Computed values

* trigonal ordered ZnS₀.₅Te₀.₅ (P3m1): LMBJ calculated Eg (direct) 1.704 eV
* orthorhombic RbSnH (Ama2): HSE06 calculated Eg (direct) 1.026 eV, hole effective mass (harmonic mean over directions) 0.663 m0
* Zn2SnO4 (Cmmm): CAM-B3LYP calculated Eg (direct) 5.692 eV
* SrSnO2 (Pmmn): LDA calculated Eg (direct) 1.240 eV
* PoGa2S4 (I4/m), +1.2% biaxial strain in the (001) plane: PBEsol calculated Eg (direct) 1.988 eV
* monoclinic AlB₃P₄ (Cm): EV93 calculated Eg (direct) 1.054 eV
* monoclinic RbTlIn₂Cl₄ (P2/m), +3.6% biaxial strain in the (010) plane, other dimensions held: OFR2 calculated Eg (direct) 2.265 eV
* Ti3Pt3Ge2Pb (I-4m2): HSEsol calculated Eg (direct) 1.450 eV
* 15R-SiC, +1.6% uniaxial strain along [11-20]: revPBE0 calculated Eg (direct) 4.984 eV, elastic strain energy 3.964 meV per atom, tension-positive uniaxial stress 7.584 GPa [measured: unstrained SiC (3C, F-43m): smallest direct gap = 6.0 eV (298 K)]
* tetragonal Li₂TlAsO₄ (I4̄2m): LDA calculated Eg (direct) 2.817 eV
* Sn5S4Se (I4/mmm), on the lattice of Pb5S4Se: HSE06 calculated Eg (direct) 0.241 eV [measured: SnS0.8Se0.2 (alloy, orthorhombic, Pnma): smallest direct gap = 1.2 eV (film, UV-Vis transmission)]
* trigonal NaGaSbH (P3m1): HSE06 calculated Eg (direct) 1.797 eV
* InGa3BP5 (R3m): LDA calculated Eg (direct) 0.197 eV
* w-BN (P6₃mc), -3% uniaxial strain along [11-20]: HSE06 calculated Eg (direct) 9.653 eV [measured: BN (hexagonal (h-BN), P63/mmc): smallest direct gap = 6.4 eV (film, 300 K, photocurrent spectroscopy)]
* LiZrRhSn (F-43m): TPSSh calculated Eg (direct) 2.344 eV
* hexagonal AgAlO₂ (P6₃/mmc): evGW0@PBEsol calculated Eg (direct) 4.232 eV